DFT results

DFT (r2SCAN) predicts that Tl3AgO2F4 (space group Pmc21) has a density of 8.72 g/cm³ and a cohesive energy of 3.23 eV/atom. As measured, VO (Fm-3m) has a density of 5.55 g/cm³ (298 K). hybrid DFT (HSE06) gives monoclinic vanadium monoxide (space group C2/m) a calculated least direct gap of 3.41 eV and a density of 5.64 g/cm³. DFT (r2SCAN) gives KPdSn4 (space group I4/mcm) a magnetic moment of 0.00 μB per atom. r2SCAN+rVV10 gives orthorhombic MnSI (space group Pmmn) a volume of 26.2 Å³ per atom. DFT (r2SCAN) gives tetragonal CaCuSnF (space group P4/nmm) a density of 5.42 g/cm³, an energy above competing phases of 102 meV/atom, a cohesive energy of 4.23 eV/atom and a states at Fermi level of 0.16 per eV per atom. DFT (r2SCAN) predicts that monoclinic Pb2Th5O12 (space group C2/m) has an electronic permittivity by r2SCAN of 4.74. DFT (r2SCAN) predicts that hexagonal CaMoN2 (space group P63mc) has a formation energy of -1.05 eV per atom. Experimentally, Li3TaO4 (alloy, Fm-3m) has a smallest direct gap of 4.95 eV (diffuse reflectance). hybrid DFT (HSE06) gives orthorhombic lithium orthotantalate (space group Pmn21) a calculated least direct gap of 7.21 eV. DFT (r2SCAN) predicts that orthorhombic Ba2InO2N (space group Cmc21) has a density of 6.42 g/cm³, an energy above competing phases of 91 meV/atom and a cohesive energy of 4.61 eV/atom. r2SCAN+U predicts that tetragonal BeMnCl4 (space group I-4) has a formation energy of -1.59 eV per atom. hybrid DFT (HSE06) predicts that tetragonal HgZn(SeCN)4 (space group I-4) has a calculated least direct gap of 3.64 eV. r2SCAN+U gives cubic Yb2Ni2O7 (space group Fd-3m) a bulk modulus of 213 GPa, a shear modulus of 121 GPa and a Young's modulus of 305 GPa. DFT-PBE predicts that orthorhombic Tl2SrO2F4 (space group Ccce) has a calculated band gap of 0.13 eV. r2SCAN+U predicts that orthorhombic NiCoOF3 (space group Pmn21) has a density of 4.90 g/cm³. r2SCAN+rVV10 predicts that monoclinic manganese(II) metaphosphate (space group C2) has a calculated least direct gap of 3.99 eV. DFT (r2SCAN) predicts that Mn2TiO6 (space group P42/mnm) has a density of 4.88 g/cm³, an energy above competing phases of 18 meV/atom and a cohesive energy of 5.56 eV/atom.